{"compound": "SiSn", "space_group": "P6_3mc", "system": "at 4 GPa", "method": "DFT-LDA", "average volume per atom [Å3/atom]": 24.5}
{"compound": "Cd4Zn3S5Te2", "space_group": "R3m", "method": "Stillinger-Weber (force field)", "average volume per atom [Å3/atom]": 24.7}
{"compound": "C16 Zr2Ni", "space_group": "I4/mcm", "method": "HISS", "average volume per atom [Å3/atom]": 18.4, "experiment": "volume = 18.32 Å³/atom (diffraction)"}
{"compound": "ZnCa4O5", "space_group": "I4", "method": "hybrid DFT (HSE06)", "average volume per atom [Å3/atom]": 13.1}